Computed values

CuF$_{2}$ (copper difluoride), nanosheet; r2SCAN; average nearest-neighbor distance ⟨d$_{NN}$⟩ 1.912 Å; out-of-plane distance between the outermost atoms 1.881 Å; lattice parameter a 3.362 Å; length of lattice vector b 5.214 Å; ⟨d$_{NN}$⟩ (Cu site, 4-fold coordination) 1.915 Å
CdZnS$_{2}$ [P3m1]; PBEsol (remark: without LO-TO splitting); highest Γ-point phonon frequency 325 cm-1
Hf$_{2}$Nb$_{2}$CrN$_{5}$ [I4/mmm], +2.4% biaxial strain in the (001) plane; PBEsol; average DOS within approximately ±0.2 eV of the Fermi level 0.423 states/eV per atom; spin polarisation near the Fermi level 0.57 %; largest single-site spin moment (m$_{max}$) 2.524 Bohr magnetons; E(ε) − E(0) 21.40 meV atom⁻¹; mean in-plane normal stress in the tension-positive convention 13.04 GPa
SnGeSi$_{2}$O$_{8}$ [P1], +0.8% uniaxial strain along [001]; PBE+D3(BJ); calculated direct band gap 2.915 eV
HfSn3O8 [P-42m]; SCAN; hole effective mass (harmonic mean over directions) 1.306 m0
CaZnFe4O8 [R3m]; rigid-ion Morse (force field); G$_{VRH}$ 63.04 GPa; polycrystalline Young's modulus (Hill) 169.5 GPa; elastic constant C$_{11}$ 278.2 GPa; elastic constant C$_{12}$ 130.5 GPa; elastic constant C$_{13}$ 130.2 GPa; elastic constant C$_{33}$ 292.5 GPa
BaCaW2O8 [I-4], on the lattice of BaSrW2O8; LDA (remark: doubtful); electron effective mass m* 1.96 m0
NaBiS$_{2}$ (sodium bismuth disulfide) [R$\bar{3}$m], +3% uniaxial strain along [11-20], other dimensions held; PBEsol; calculated band gap 1.21 eV [experiment: NaBiS2 (alloy, Fm-3m): band gap = 1.4 eV (nanostructure, optical absorption)]
TiS2 [P-3m1], +1.2% biaxial strain in the (0001) plane; PBE+D3(BJ); lowest zone-center optical phonon frequency (negative if imaginary) 154.6 cm-1
NbTiAlC [P3m1]; PET-OMAD-S (machine-learned potential); v$_{t}$ (polycrystal) 4.448 km/s; Θ$_{D}$ (elastic) 607.9 K
Ag2CeAs2 [P-3m1], -1.5% biaxial strain in the (10-10) plane, other dimensions held; PBE; lowest zone-center optical phonon frequency (negative if imaginary) 72.70 cm-1
6H-carborundum [P6$_{3}$mc], +5.4% shear strain between [11-20] and [0001]; PBE; electron effective mass m* 0.49 m0 [experiment: unstrained SiC (6H, P63mc): electron mass = 0.61 m_e]